Crystal, Symmetry, Case, Functional, Remark, Result, experimental value
BaMn2P2, I4/mmm, -, AM05, -, lattice constant a 3.753 Å; unit-cell parameter c 12.581 Å, "a = 4.038, c = 13.065 Å (ThCr2Si2-type tetragonal, 300 K, powder XRD)"
beta-Ga2O3, C2/m, -, B3LYP, -, lattice constant a 12.402 Å; lattice parameter b 3.068 Å; unit-cell parameter c 5.852 Å; angle between the a and c axes 103.81 °, "a = 4.982, c = 13.433 Å (298 K, on the paper's own axes)"
CdCl2-type NiI2, R-3m, -, vdW-DF2, -, formation energy -0.18 eV atom⁻¹, formation enthalpy -86 kJ/mol (hexagonal)
Zn2PN3, Cmc21, -, LDA, -, calculated minimum direct energy gap 3.62 eV, -
calcite-type iron borate, -, -, optB88-vdW, -, site-resolved spin magnetic moment of Fe 3.69 μ_B, "ordered moment 4.7 μB (for Fe, at 77 K)"
Nb2CAs MAX phase, -, -, optB88-vdW, without LO-TO splitting, highest phonon wavenumber at q = 0 (without LO–TO splitting) 596 cm⁻¹, -
B2 TiFe, -, -, GGA-PBEsol, -, longitudinal wave velocity v_l 7.09 km/s; transverse sound speed c_T 3.86 km/s; Debye temperature (Θ_D) 548 K, "Debye temperature 529 K (CsCl type, Mossbauer lattice temperature from 78-295 K slope, bare Fe atom mass assumed, 57Fe Mossbauer recoil-free fraction)"
wurtzite cadmium selenide, -, -, HSE06+D3, -, ε(0) 8.8, static permittivity 9.7
zinc aluminate spinel, -, -, LAK, -, isotropic shear modulus 111 GPa; isotropic Young's modulus 283 GPa; Poisson's ratio (polycrystalline average) 0.276; C11 305 GPa; C12 163 GPa; C13 163 GPa, "shear modulus 95.1 GPa (gahnite, Voigt-Reuss-Hill average, Brillouin scattering), Young's modulus 242 GPa (spinel, ceramic, fully dense), C11 295 GPa (spinel, single crystal, 298 K, Brillouin scattering), C12 163 GPa (spinel, single crystal, 298 K, Brillouin scattering)"
VAu2, Cmcm, -, rVV10, -, formation energy 0.01 eV atom⁻¹, -
chalcostibite copper antimony disulfide, -, -, r2SCANh, the highest polar mode's, transverse optical phonon frequency at the Γ point 350 cm⁻¹, -
Ta4AlC3 MAX phase, -, -, revPBE, "the same as without the splitting, since it is a metal in revPBE", maximum Gamma-point phonon wavenumber with the LO-TO correction 696 cm⁻¹, -
rock-salt LiBr, Fm-3m, -, revPBE+D3, -, cell volume per atom 19.0 Å³/atom, volume 20.81 Å³/atom (diffraction)
copper sulfate, Pnma, -, HSEsol, in its own antiferromagnetic order, net magnetic moment μ 0.00 Bohr magnetons per atom, -
La2O2Te, I4/mmm, -, PBE+D3, -, lattice constant a 4.101 Å; unit-cell parameter c 12.996 Å, "a = 4.12, c = 13.1 Å (tetragonal)"
alpha-bismuth oxide, P2_1/c, -, optB86b-vdW, -, longitudinal wave velocity v_l 3.41 km/s; transverse sound speed c_T 1.85 km/s; Debye temperature (Θ_D) 238 K, Debye temperature 316 K (α)
gold(I) iodide, P4_2/ncm, based on the r²SCAN-rVV10 crystal structure, RPA, -, cohesive energy per atom 2.27 eV atom⁻¹, cohesive energy 117.4 kcal/mol (298 K)
europium oxysulfate, C2/c, -, PBE+D3, -, net magnetic moment μ 1.33 Bohr magnetons per atom, -
ferruccite (sodium tetrafluoroborate), Cmcm, r2SCAN-optimized structure, AFQMC, -, cohesive energy per atom 4.93 eV atom⁻¹, -
Ti2InC, P6_3/mmc, -, MS2, -, lattice constant a 3.121 Å; unit-cell parameter c 14.070 Å, "a = 3.13, c = 14.06 Å (MAX phase)"
K2CuGa3Se6, C2/c, -, rVV10, -, formation energy -0.79 eV atom⁻¹, -
D03 triiron silicide, -, -, AM05, -, isotropic shear modulus 114 GPa; isotropic Young's modulus 293 GPa; Poisson's ratio (polycrystalline average) 0.283; C11 312 GPa; C12 181 GPa; C13 181 GPa, "shear modulus 88 GPa (experimental value quoted from Rausch and Kayser), Young's modulus 228 GPa (experimental value quoted from Rausch and Kayser), C11 234.09 GPa (DO3), C12 156 GPa (single crystal, 293 K, ultrasonic)"
delta-hafnium nitride, -, -, revPBE, -, formation energy -1.50 eV atom⁻¹, "formation enthalpy -88.2 kcal/mol (B1, 298 K)"
trigonal lithium hexafluorozirconate, -, -, GGA-PBEsol, without LO-TO splitting, highest phonon wavenumber at q = 0 (without LO–TO splitting) 571 cm⁻¹, -
alpha-manganese arsenide, -, -, r2SCAN+D4, -, lattice constant a 3.731 Å; unit-cell parameter c 5.673 Å, "a = 3.722, c = 5.699 Å (NiAs type, powder X-ray diffraction)"
chalcopyrite ZnSnAs2, I-42d, -, PBE0, -, C33 96.5 GPa; C44 47.1 GPa; C66 46.8 GPa, -
hcp erbium, -, -, BEEF-vdW, 4f moments left out, site-resolved spin magnetic moment of Er 0.00 μ_B, "ordered moment 9 μB (hcp, for Er, neutron diffraction)"
413 MAX phase AlTi4N3, -, -, SCAN, -, C33 391 GPa; C44 171 GPa; C66 165 GPa, -
EuF2, Fm-3m, -, revPBE+D3, without LO-TO splitting, highest phonon wavenumber at q = 0 (without LO–TO splitting) 271 cm⁻¹, -
tantalum(V) nitride, Cmcm, -, LAK, -, lattice constant a 3.883 Å; lattice parameter b 10.331 Å; unit-cell parameter c 10.379 Å, "a = 3.886, b = 10.212, c = 10.262 Å (diffraction, on the paper's own axes)"
NiWO4, P2/c, -, "PBEsol+U, on the crystal relaxed again in that, with a U of 6.2 eV on Ni and 6.2 eV on W", the highest of several in any direction, Γ-point LO phonon wavenumber 885 cm⁻¹, -
perovskite YTiO3, Pnma, -, revPBE, -, net magnetic moment μ 0.20 Bohr magnetons per atom, saturation moment per atom 0.166 μB (single crystal)